HfMn (space group Fd-3m) / r2SCAN / cell volume per atom 17.6 Å3/atom
Bi3SbO7(112) (space group Cmcm, no. 63) / r2SCAN / surface energy γ 0.64 J/m²
ZrSi2-type hafnium disilicide / r2SCAN / cell volume per atom 16.2 Å3/atom [observed: volume = 16.23 Å³/atom (diffraction)]
chalcopyrite MgSiAs2 (space group I-42d), temperature: 300 / PBEsol / κ_L in the highest-conductivity direction (BTE, PBEsol, 300 K) 11.76 W/mK / directionally averaged isotopically pure lattice thermal conductivity κ_lat at room temperature from the Boltzmann transport equation with the PBEsol functional 11.57 W/mK / relative contribution of four-phonon processes to the scattering of heat-carrying modes at room temperature, from the Boltzmann transport equation with the PBEsol functional 12.5 % / thermal-conductivity-weighted median phonon mean free path Λ_50 at room temperature (Boltzmann transport, PBEsol) 132.9 nm / κ_lat (a axis, 300 K, PBEsol BTE) 11.76 W/mK / PBEsol phonon thermal conductivity in the b direction at room temperature from Boltzmann transport theory 11.76 W/mK
Hf2ZrCo2Si3 (space group Cmcm, no. 63) / r2SCAN / bulk modulus K 173 GPa
Cu2MoSe4 (space group I-42m) / rev-vdW-DF2 / E_form -0.31 eV atom⁻¹
KBaZn4As4 (space group P4/mmm) / r2SCAN+rVV10 / calculated bandgap 0.00 eV
Ba3GaN3 (space group P63/m, no. 176) / r2SCAN / E_form -0.70 eV atom⁻¹
Na2ZnPtO4 (space group P2/c, no. 13), temperature: 600, bands: hse06, doping: 19 / r2SCAN's bands fitted to HSE06's (with spin-orbit coupling) / signed HSE06+SOC energy gap of the underlying bands (negative = overlap) 3.65 eV
Ti2SnN(20-21) (space group P63/mmc, no. 194) / r2SCAN / surface energy γ 1.37 J/m²
Cd5OS4 (space group I-4, no. 82) / r2SCAN / cell volume per atom 23.2 Å3/atom
Zn2Si2BiAs3 (space group C2, no. 5) / perturbation theory (r2SCAN) / ε_inf specified in the AMSET settings 13.6
D019 Ti3In (space group P63/mmc), (30-31) surface / r2SCAN+rVV10 / E_vac − E_F 4.28 eV
Sm3Co6Sn5 (space group Immm) / r2SCAN (remark: 4f moments left out) / net magnetization 0.00 μ_B/atom
CuInSeS (space group Cc, no. 9) / r2SCAN / cell volume per atom 22.8 Å3/atom
TiNb3S6 (space group P6322, no. 182) / r2SCAN / cell volume per atom 18.2 Å3/atom
Sc3IrSi3 (space group Pnma, no. 62) / r2SCAN / bulk modulus K 135 GPa
CaZn2As2 (space group P-3m1) / r2SCAN+rVV10 / phononic thermal conductivity κ_ph parallel to the crystallographic a axis at room temperature from the BTE at the r2SCAN level 5.97 W/mK / lattice thermal cond. κ_latt ∥ b (T = 300 K, r2SCAN, Boltzmann eq.) 5.97 W/mK / κ_L along c at room temperature (r2SCAN-BTE) 3.65 W/mK / MFP below which phonons contribute 50% of κ_lat at room temperature (r²SCAN, BTE) 44.8 nm / mean κ_lat at room temperature with no phonon–isotope scattering (r2SCAN phonon BTE) 5.26 W/mK / r2SCAN BTE 4ph share of heat-carrying phonon scattering at room temperature 7.7 %
Sc3CrC4 (space group Immm, no. 71) / r2SCAN+rVV10 / maximum local magnetic moment 2.24 Bohr magnetons / μ_0M 0.00 T / spin polarization ratio at the Fermi energy (absolute value) 0.00 % / lowest energy among non-FM spin configurations, referenced to FM -267 meV per magnetic atom
ordered Mg0.875Hg0.0625Cd0.0625O (space group P4/mmm, no. 123) / Boltzmann equation in r2SCAN / mean phonon Γ/ω at room temperature (r2SCAN BTE) 1.94 % / orientation-averaged phonon thermal conductivity at room temperature from r²SCAN Boltzmann transport calculations 6.83 W/mK / r²SCAN κ_l,avg at room temperature and grain size d = 20 nm 3.72 W/mK
wolframite nickel tungstate / PBEsol, on the structure from r2SCAN+U / optical dielectric constant ε_∞ (PBEsol) 8.85
CaHgO2 (space group R-3m, no. 166) / r2SCAN0 / ε(0) 6.7
CdZr2O5 (space group Cmcm) / HSE06 / calculated bandgap 5.13 eV
CuFeO3 (space group P2/m, no. 10) / r2SCAN+U / calculated smallest direct band-gap energy E_g,dir 0.70 eV
La3Cr2N6 (space group I4/mmm) / r2SCAN, for the best-conducting or the mean polarisation (remark: above a zero of ε1 at 1.68 eV that is too damped to count) / lowest plasmon energy ħω_p (highest-conductivity or averaged polarization) 12.65 eV
MnWO4 (manganese tungstate) (space group P2/c, no. 13) / r2SCAN+U / calculated density 7.23 g cm⁻³ [observed: density = 7.2 g/cm³]
SrBiMnFeO6 (space group R3) / r2SCAN+U / E_form -2.04 eV atom⁻¹
CsCuO2 (space group Cmcm, no. 63) / strained cells' stresses (r2SCAN+U) / longitudinal modulus used as AMSET input 52 GPa
BaNi8P4 (space group I4/m) / anisotropic Eliashberg theory in r2SCAN / anisotropic Eliashberg T_c (r2SCAN, with any spin-orbit correction) 0.3 K
ordered In0.5Al0.5Sb (space group I-42d, no. 122) / Boltzmann equation in r2SCAN+rVV10 / off-diagonal share of the lattice thermal conductivity at room temperature from r2SCAN Boltzmann transport 0.68 % / lattice thermal conductivity anisotropy ratio κ_max/κ_min at room temperature (BTE, r2SCAN) 1.13 / lattice thermal conductivity along the least conductive direction at room temperature (BTE, r2SCAN) 13.63 W/mK / mean phonon Γ/ω at room temperature (r2SCAN BTE) 0.60 % / orientation-averaged phonon thermal conductivity at room temperature from r²SCAN Boltzmann transport calculations 14.77 W/mK
Al4SiC4 (space group P63mc, no. 186) / HSE06 / calculated smallest direct band-gap energy E_g,dir 2.67 eV / calculated density 3.05 g cm⁻³ / ΔE vs. competing phases 51 meV atom⁻¹ [observed: smallest direct gap = 3.2 eV (hexagonal wurtzite-type Al4SiC4, phase modulated spectroscopic ellipsometry), density = 3.03 g/cm³ (hexagonal)]
Sc2NCl2 (space group P-3m1, no. 164) / phonons alone in r2SCAN, at 300 K / electronic mean free path ℓ at room temperature calculated with r²SCAN 6.0 nm